DFT results

1. YSc6InN8 (Cmmm): DFT (PBEsol) mean atomic volume 11.7 Å3/atom
2. Eu2Ag2Al (Immm): BEEF-vdW mean atomic volume 26.4 Å3/atom
3. BaNaTeF (P4/nmm): r2SCAN meta-GGA mean atomic volume 27.6 Å3/atom
4. Ga2Rh (I4/mcm): DFT (PBEsol) mean atomic volume 15.6 Å3/atom
5. Zr2HfS2Se4 (P3m1): rev-vdW-DF2 mean atomic volume 24.1 Å3/atom
6. Mo2Ag2Cu (I4mm): HISS mean atomic volume 15.2 Å3/atom
7. InAl3N3As (R3m), -0.75% biaxial strain in the (0001) plane: HSE06 hybrid DFT mean atomic volume 14.1 Å3/atom
8. CaS3 (Aea2): Hartree-Fock (remark: doubtful: it relaxed to a cell whose proportions differ from the given one's by over 8%) mean atomic volume 25.7 Å3/atom
9. Cu4TiSc3 (P4/mmm): DFT (PBEsol) mean atomic volume 15.9 Å3/atom
10. Be3Cd2Zn2Se7 (R3m): DFT (PBEsol) mean atomic volume 21.4 Å3/atom
11. Pt2B (P63/mmc): r2SCAN meta-GGA mean atomic volume 12.8 Å3/atom
12. BaLaO (P4/nmm): AM05 mean atomic volume 37.8 Å3/atom
13. B2 RuAl (Pm-3m), -1.2% uniaxial strain along [001]: PET-OMAD-S (machine-learned potential) mean atomic volume 13.1 Å3/atom; vs experiment: unstrained RuAl (Pm-3m): volume 13.39 Å³/atom (diffraction)
14. SnGe (P-3m1): GFN1-xTB (tight binding) mean atomic volume 28.5 Å3/atom
15. InRh (P63/mmc): PET-OMAD-S (machine-learned potential) mean atomic volume 18.8 Å3/atom; vs experiment: InRh (Pm-3m): volume 16.32 Å³/atom (diffraction)
16. δ-SnAu (P63/mmc): r2SCAN meta-GGA mean atomic volume 23.0 Å3/atom; vs experiment: volume 22.35 Å³/atom (diffraction)
17. SnThRb2S4 (P2/m): HSE06 hybrid DFT mean atomic volume 29.8 Å3/atom
18. Sr3CaSe8 (P2), +0.8% uniaxial strain along [001]: HSE06 hybrid DFT mean atomic volume 28.6 Å3/atom
19. HgRb2Se (Fm-3m): DFT (PBEsol) mean atomic volume 33.8 Å3/atom
20. Pd6YSb (P4/mmm): HSE06 hybrid DFT mean atomic volume 16.6 Å3/atom
21. MoSiSb (I4mm): r2SCAN meta-GGA mean atomic volume 17.1 Å3/atom
22. Ga2MgS3Se (P1): SevenNet-l3i5 (machine-learned potential) mean atomic volume 23.7 Å3/atom
23. Sc3LuS4F4 (I4mm): PBE0+SOC mean atomic volume 14.1 Å3/atom
24. NbLuSi (P4/nmm): r2SCAN meta-GGA mean atomic volume 19.7 Å3/atom